At the DFT-r2SCAN level, a neutral Zr-on-Zn antisite defect in ZrNi₂Zn₃ (P6/mmm, no. 191) (36-atom supercell) (remark: doubtful: the cell, or its vacuum, may be too small for this result) shows an average outward breathing displacement of the defect's nearest neighbours of 0.058 Å and a maximum host-atom displacement of 0.801 Å.
At the MS-PBEl level, Au₂SnBi (P-6m2, no. 187) (remark: doubtful: it includes the strain energy of another functional's geometry) shows a formation energy per atom of -0.15 eV per atom.
According to DFT-r2SCAN, the (110) surface of In3NP2 (Cmc21) (7.7 Å film) has an average nearest-neighbor distance of 2.243 Å, a geometric slab thickness excluding atomic radii of 6.780 Å and a closest atom–atom distance of 2.050 Å.
At the DFT-r2SCAN level, CsCuCdSeS (C2/m, no. 12) shows a directional harmonic mean hole mass ⟨1/mh*⟩⁻¹ of 1.378 m0, an arithmetic mean of the Voigt and Reuss shear moduli of 7.65 GPa, a Hill Young's modulus EH of 20.50 GPa, a polycrystalline Poisson's ratio ν (Hill average) of 0.339, an isotropic aggregate VP of 2.549 km s⁻¹ and a polycrystalline transverse sound velocity of 1.257 km s⁻¹.
According to DFT-r2SCAN, the (100) face of Ti₄MoC₄ (I4/m, no. 87) (6.8 Å slab) has a near-Fermi-level density of states (DOS, window half-width ≈ 0.2 eV) of 0.461 states/eV per atom.
At the r²SCAN+D3(BJ) level, InSbS₃ (C2/m, no. 12) shows a volume per atom of 24.3 Å³/atom.
At the DFT-r2SCAN level, a Rb dopant on a Cs site in CsKPdH₄ (I-4m2, no. 119) (substitution level 1/4) shows a length of lattice vector a of 6.093 Å, a c-axis lattice parameter of 8.142 Å, a ⟨d⟩ from the doped site to its 8 NNs of 2.916 Å and a volumetric strain based on volume per atom of -2.546 %.
At the vdW-DF3-opt2 level, the (110) face of MgYScAl (F-43m, no. 216) (7.5 Å slab) shows a calculated electronic band gap of 0.00 eV.
According to DFT-HSE06, a Co dopant on a Mo site (site 2 of 2) in alpha-nickel molybdate (C2/m, no. 12) (substitution level 1/4) has a calculated widest gap in the density of states around EF of 1.549 eV, a calculated gap between the highest occupied and lowest unoccupied levels of 1.549 eV, a net magnetic moment of the simulation cell (spin only) of 11 Bohr magnetons and a largest local spin magnetic moment μ_spin of 2.211 Bohr magnetons. In experiments on undoped NiMoO4 (C2/m), the band gap is 2.2 eV.
At the DFT-PBEsol level, a slab cut parallel to the (001) plane of Fe₄Zn₃ (~10 Å thick ({100} of the parent cubic lattice), outermost Zn replaced by Hg) shows an electron work function of 4.45 eV.
According to HISS, the (001) face of SrHN (Cmcm, no. 63) (16.3 Å slab) has an electron affinity (EA) of 0.95 eV.
According to DFT-HSE06, the (110) face of scandium niobate (C2/m, no. 12) (3.7 Å slab) has a calculated electronic band gap of 5.66 eV. As measured, bulk ScNbO4 (monoclinic wolframite-type, P2/c) has a band gap of 4.8 eV (powder, UV-vis diffuse reflectance).